| Compound | Symmetry | measured | Method | Average volume per atom [A^3/atom] |
|---|---|---|---|---|
| Ta4FeCu | P4/mcc | - | DFT-r2SCAN | 15.8 |
| Y2CrPt3Si4 | P-4m2 | - | DFT-r2SCAN | 17.1 |
| α-CdUO4 | - | CdUO4 (Cmmm): volume 14.09 Å³/atom (diffraction) | DFT-r2SCAN | 12.6 |
| La3BiO4Cl4 | Amm2 | - | DFT-r2SCAN | 19.5 |
| Ba3In2P4 | Pnnm | - | r²SCAN+rVV10 | 30.2 |
| PdPtAuIn | Pmmm | - | DFT-r2SCAN | 16.7 |
| Sc6C2AsS3 | C2/m | - | DFT-r2SCAN | 16.6 |
| Ca4AsS2Br | I4/mmm | - | r²SCAN+rVV10 | 24.8 |
| Pb2BiVO6 | Pnma | Pb2BiVO6 (Pc): volume 16.36 Å³/atom (diffraction) | DFT-r2SCAN | 17.4 |
| TlInZrSe3 | P21/m | - | r²SCAN+rVV10 | 27.4 |
| KMgAlF6 | Imma | - | DFT-r2SCAN | 13.6 |
| Cu3MnV4O14 | P1 | - | r²SCAN+U | 13.5 |